Simulation summary

* orthorhombic CaZrO3 (Pnma): PBE0 elastic stiffness constant C33 275 GPa, elastic stiffness constant C44 87.0 GPa, elastic stiffness constant C66 97.7 GPa
* ZB GaAs: SCAN average volume per atom 22.7 Å³ per atom; vs experiment: volume 22.59 Å³/atom (diffraction)
* CsLu7Se11 (Cmce, #64): r2SCAN theoretical energy gap 1.88 eV
* chalcopyrite CdGeAs2 (I-42d, #122): HSE06 average volume per atom 25.3 Å³ per atom
* Heusler Ru2TiSi, single point on the r2SCAN geometry: RPA crystal cohesive energy 6.44 eV/atom
* Li4GeS4 (Pnma), on the r2SCAN structure: an optimally tuned hybrid with spin-orbit coupling theoretical energy gap 4.64 eV; vs experiment: band gap 4.13 eV (orthorhombic)
* C15 GdAl2: r2SCAN local spin moment on Gd 7.33 μB
* orthorhombic GdScO3: B3LYP unit cell dimension a 5.783 angstrom, unit-cell parameter b 8.024 angstrom, lattice parameter c 5.523 angstrom; vs experiment: a = 5.481, c = 7.929 Å (orthorhombic perovskite, Pbnm setting, on the paper's own axes)
* bcc Mo: r2SCAN+rVV10 longitudinal velocity of sound 6.65 km s⁻¹, shear-wave speed 3.56 km s⁻¹, characteristic Debye temperature Θ 473 K; vs experiment: longitudinal speed of sound 6250 m/s, or 6.25 km/s (298 K), transverse speed of sound 3350 m/s (bcc), Debye temperature 440 K (calorimetric, enriched isotope Mo-100, ac calorimetry)
* spinel CoCr2O4 (Fd-3m): r2SCAN+U average volume per atom 10.4 Å³ per atom; vs experiment: volume 10.34 Å³/atom (diffraction)
* FeB-type TiSi: RPBE unit cell dimension a 6.586 angstrom, unit-cell parameter b 3.670 angstrom, lattice parameter c 5.041 angstrom; vs experiment: a = 6.55, b = 3.64, c = 4.99 Å (published cell of synthetic TiSi, on the paper's own axes)
* RbCuZrSe3 (Cmcm, #63): B3LYP unit cell dimension a 3.993 angstrom, unit-cell parameter b 15.695 angstrom, lattice parameter c 10.413 angstrom; vs experiment: a = 3.895 Å (single crystal, 293 K, single-crystal X-ray diffraction, on the paper's own axes)